{"formula": "tetragonal Cu8Ag", "sg": "I4/mmm, No. 139", "xc": "PET-OMat-S (machine-learned potential)", "remark": "without LO-TO splitting", "ω_max(Γ) [1/cm]": 220}
{"formula": "rhombohedral TiWC2", "sg": "R3m, No. 160", "xc": "PBEsol", "remark": "without LO-TO splitting", "ω_max(Γ) [1/cm]": 753}
{"formula": "orthorhombic ScNi4Ga", "sg": "Cmmm, No. 65", "xc": "BEEF-vdW", "remark": "without LO-TO splitting", "ω_max(Γ) [1/cm]": 348}
{"formula": "trigonal Sc3Pt2", "sg": "P-3m1, No. 164", "xc": "AM05", "remark": "without LO-TO splitting", "ω_max(Γ) [1/cm]": 252}
{"formula": "W2MoRu", "sg": "Fm-3m", "xc": "r2SCAN", "remark": "without LO-TO splitting", "ω_max(Γ) [1/cm]": 228}
{"formula": "defect chalcopyrite zinc indium telluride", "xc": "PBEsol", "remark": "without LO-TO splitting", "ω_max(Γ) [1/cm]": 182, "experiment": "highest zone-centre phonon = 171 cm⁻¹ (far-infrared reflectivity)"}
{"formula": "LuBiO2I2", "sg": "P4mm", "xc": "optB88-vdW", "remark": "without LO-TO splitting", "ω_max(Γ) [1/cm]": 466}
{"formula": "monoclinic hafnium trisulfide", "sg": "P21/m, No. 11", "xc": "r2SCAN+D3(BJ)", "remark": "without LO-TO splitting", "ω_max(Γ) [1/cm]": 534, "experiment": "highest zone-centre phonon = 524 cm⁻¹ (monoclinic P2_1/m, single crystal, 300 K, Raman)"}